Calculations on SrCa2F6 in P-31m with LDA (VWN) yield a computed band gap of 6.40 eV.
With GLLB-SC, we obtain for GaAl5N6 in P3m1 (uniaxial strain ε = -3% along [0001]) a computed band gap of 5.53 eV.
With GFN1-xTB (tight binding), we obtain for Mo2WSe6 in Cm (at a pressure of 1 GPa) (remark: doubtful: it relaxed to a cell whose proportions differ from the given one's by over 8%) a lowest optical phonon at the zone centre (negative if imaginary) of 83.66 cm⁻¹.
Calculations on InAl4PAs4 in R3m (+2% isotropic strain within the (0001) plane) with DFT (PBEsol) yield an energy relative to the unstrained cell of 8.477 meV/atom and a mean in-plane stress, positive in tension of 2.845 GPa.
With HSE06 hybrid DFT, we obtain for L12 PtPd3 in Pm-3m (-1% biaxial strain in the (001) plane) (remark: doubtful) a mean Fermi velocity of 3.068 10⁵ m/s.
With rVV10, we obtain for Sr2H4SeS3 in Cm a formation energy of -0.97 eV per atom.
With optB88-vdW, we obtain for RbPtO6Cl in P312 (uniaxial strain ε = -1% along [0001]) a computed smallest direct gap of 0.984 eV.
With DFT-LDA, we obtain for Mg2GeSiAs4 in I-4 a hole mass (harmonic mean over directions) of 0.198 m_e.
With r²SCAN+D4, we obtain for AgCuZnSiTe2Se2 in P1 a volume of 25.0 Å³ per atom.
Calculations on ScAgCd2 in Fm-3m (-0.8% isotropic strain within the (111) plane) with r2SCAN meta-GGA (remark: without LO-TO splitting) yield a highest zone-center phonon of 215 cm⁻¹.
Calculations on LaAu2ZnAl2 in P-3m1 with r²SCAN+D3(BJ) yield a resistivity times mean free path, ρλ (along c) of 19.42 10⁻¹⁶ Ω m².
With rVV10, we obtain for PtV2S4Se2 in C2/m (at the lattice parameters of PtNb2S4Se2) (remark: without LO-TO splitting) a highest zone-center phonon of 353 cm⁻¹.
Calculations on CCl4 in I-42m with r²SCAN+D3(BJ) yield a lowest optical phonon at the zone centre (negative if imaginary) of 46.75 cm⁻¹.
Calculations on HfZrMo4 in F-43m (on the lattice of HfZrCo4) with HSE06 hybrid DFT yield a computed band gap of 0.00 eV.
Calculations on Hf2ZrS2TeSe3 in Cm with r²SCAN+D3(BJ) yield a computed band gap of 0.33 eV.
With HSE06 hybrid DFT, we obtain for ZrNbAs in I4/mmm (+1.6% isotropic strain within the (001) plane) a density of states within about 0.2 eV of the Fermi level of 0.436 states/eV per atom, an energy relative to the unstrained cell of 9.786 meV/atom and a mean in-plane stress, positive in tension of 4.968 GPa.
With r²SCAN+rVV10, we obtain for SnGe8C in R3m a volume of 21.6 Å³ per atom.
Calculations on zincblende HgSe in F-43m (uniaxial strain ε = -0.5% along [111]) with DFT (PBEsol) (remark: without LO-TO splitting) yield a highest zone-center phonon of 126 cm⁻¹. Experiment gives unstrained HgSe (F-43m) a highest zone-centre phonon of 132 cm⁻¹ (far-infrared reflectivity).
Calculations on hexagonal Sb2Te ((10-10) in-plane biaxial strain of +1.5%, no out-of-plane cell relaxation) with r²SCAN+D3(BJ) (remark: without LO-TO splitting) yield a highest zone-center phonon of 174 cm⁻¹. As measured, Sb2Te (P-3m1) has a highest zone-centre phonon of 162 cm⁻¹ (film, Raman at room temperature).
With HSE06 hybrid DFT, we obtain for Ag3ScIn2Te6 in C2 a computed band gap of 1.30 eV.
Calculations on CsK2Ag3Sb2 in R-3m (at the lattice parameters of RbK2Ag3Sb2) with DFT (PBEsol) (remark: without LO-TO splitting) yield a highest zone-center phonon of 210 cm⁻¹.
Calculations on HfW2ZrSi4 in Pm with HSE06 hybrid DFT (remark: doubtful: it includes the strain energy of another functional's geometry) yield a formation energy of -0.47 eV per atom.
Calculations on stannite-type Cu2ZnSiTe4 with SCAN yield a computed smallest direct gap of 0.512 eV. Measurements on it find a band gap of 1.47 eV (tetragonal).
With r2SCAN meta-GGA, we obtain for Cu3Au-type Mn3Ge a density of states within about 0.2 eV of the Fermi level of 0.610 states/eV per atom, a mean Fermi velocity of 2.890 10⁵ m/s, a spin polarisation near the Fermi level of -42.61 % and a largest spin moment on one atom of 3.244 μB. Experimentally, Mn3Ge (Pm-3m) has an ordered moment of 0.87 μB (powder, for Mn, saturation magnetisation per Mn).
With r²SCAN+rVV10, we obtain for WSnSe3Te in P3m1 a formation energy of -0.21 eV per atom.
With DFT (PBEsol), we obtain for elpasolite Cs2KAlF6 in Fm-3m a shear modulus (Hill average) of 20.40 GPa, a Young's modulus (Hill average) of 52.49 GPa, an elastic constant C11 of 74.62 GPa, an elastic constant C12 of 24.08 GPa and an elastic constant C44 of 17.68 GPa.
With DFT (PBEsol), we obtain for CaB2SiO6 in R-3 a shear modulus (Hill average) of 79.69 GPa, a Young's modulus (Hill average) of 202.8 GPa, an elastic constant C11 of 376.5 GPa, an elastic constant C12 of 94.22 GPa and an elastic constant C13 of 81.52 GPa.
Calculations on RbKMg2Sb2 in P4mm with r2SCAN meta-GGA yield an electron effective mass of 0.29 electron masses.
Calculations on ScZrTaO6 in P42nm with DFT (PBEsol) yield a lowest optical phonon at the zone centre (negative if imaginary) of 62.34 cm⁻¹, a mean electronic relative permittivity of 5.263, a long-wavelength refractive index (mean over directions) of 2.294 and a birefringence (extraordinary less ordinary index) of 0.130.
Calculations on WP2 in Immm with MS0 yield a density of states within about 0.2 eV of the Fermi level of 0.427 states/eV per atom.
With WC, we obtain for GaAlInBP4 in Pm (remark: doubtful: it includes the strain energy of another functional's geometry) a formation energy of -0.19 eV per atom.
With r2SCAN meta-GGA, we obtain for In3Al3PSb5 in P3m1 a lowest optical phonon at the zone centre (negative if imaginary) of 26.94 cm⁻¹.